Computed values

Crystal; Symmetry; Case; Theory; Remark; Result; observed
Hf3SnO8; P-43m; -; MGGAC; -; calculated band-gap energy 5.05 eV; -
CoRu2Cu; P4/mmm; -; DFT-LDA; -; magnetic moment 0.16 Bohr magnetons per atom; -
SnMoS4; R3m; -; r²SCAN+D3(BJ); -; V/N 20.1 Å³/atom; -
Ta2Ni4Al3Ga3; I4/mmm; -; MACE-MPA-0 (machine-learned potential); -; bulk modulus K 171 GPa; -
V10InGa; C2/m; -1% biaxial strain in the (100) plane; PET-OMAD-S (machine-learned potential); -; minimum optical phonon frequency ω_min at the Γ point (imaginary modes negative) 81.41 1/cm; -
ZnAl2Te4 (zinc aluminum telluride); P-42m; -; r2SCAN meta-GGA; -; V/N 30.8 Å³/atom; -
ScHf3N4; Pm-3m; -; HSE06 hybrid DFT; -; calculated band-gap energy 0.00 eV; -
In2B2N2SbAs; Cm; -; DFT (PBEsol); -; bulk modulus K 107 GPa; -
MnGa2SO3; P1; -; mBJ; not the ground state; calculated band-gap energy 2.67 eV; -
zinc-blende magnesium selenide; F-43m; +1.2% shear strain between [001] and [110]; DFT (PBEsol); -; "E(ε) − E(0) 0.260 meV per atom; tangential stress 0.267 GPa"; -
MgSc3Cu2; P4/mmm; -; HSE06 hybrid DFT; -; formation energy per atom -0.21 eV per atom; -
EuC2 (europium dicarbide); I4/mmm; +1% biaxial strain in the (001) plane; DFT (PBEsol); without LO-TO splitting; highest optical phonon frequency at Γ 1736 1/cm; unstrained EuC2 (C2/c): highest zone-centre phonon 1837 cm⁻¹ (powder, Raman)
HfPt; P4/nmm; -; r2SCAN meta-GGA; -; minimum optical phonon frequency ω_min at the Γ point (imaginary modes negative) 63.83 1/cm; -
TiTaCu; P4/nmm; at 6 GPa; r2SCAN meta-GGA; -; DOS within ~0.2 eV of E_F 0.864 states/eV per atom; -
Pt2CuGa; I4/mmm; -; HSE06 hybrid DFT; -; "DOS within ~0.2 eV of E_F 0.196 states/eV per atom; average electron speed at the Fermi level 12.29 10⁵ m/s"; -
Sr6Bi3IBr2; C2/m; -; MACE-MPA-0 (machine-learned potential); -; minimum optical phonon frequency ω_min at the Γ point (imaginary modes negative) 20.17 1/cm; -